Q: What does r2SCAN meta-GGA give for ScCuBe2 (Cmcm)?
A: The calculated Eg is 0.00 eV.

Task: estimate the r2SCAN meta-GGA result for LiCaPdH3 (lithium calcium palladium hydride) (P6_3/m).
Answer: calculated Eg 0.00 eV

Task: estimate the HSE06 hybrid DFT result for KGeAs (P63mc).
Answer: calculated Eg 0.84 eV

Task: estimate the r2SCAN meta-GGA result for matlockite-type BaIF (P4/nmm).
Answer: calculated Eg 4.52 eV

Q: What does DD-r2SCANH with spin-orbit coupling give for Ba4BN3H2 (R-3m)?
A: The calculated Eg is 2.88 eV.

Task: estimate the r2SCAN meta-GGA result for CaGaAl (P-6m2).
Answer: calculated Eg 0.00 eV

Task: estimate the r2SCAN meta-GGA result for Ba2AgH4 (barium silver hydride) (I4/mmm).
Answer: calculated Eg 0.00 eV

Task: estimate the HSE06 hybrid DFT result for K2LiCuTe2 (P-4m2).
Answer: calculated Eg 2.23 eV

Q: What does HSE06 hybrid DFT give for LiCu4Br5 (lithium copper bromide) (Imm2)?
A: The calculated Eg is 2.55 eV.

Task: estimate the HSE06 hybrid DFT result for Si2O(PO4)2 (C2/m).
Answer: calculated Eg 7.48 eV

Task: estimate the HSE06 with spin-orbit coupling result for CdSn5Te6 (cadmium tin telluride) (R3m).
Answer: calculated Eg 0.58 eV

Q: What does HSE06 hybrid DFT give for AgSbS2 (Fdd2)?
A: The calculated Eg is 1.03 eV.
In experiments on AgSbS2 (miargyrite, monoclinic, Cc), the band gap is 1.72 eV (powder, diffuse reflectance spectroscopy).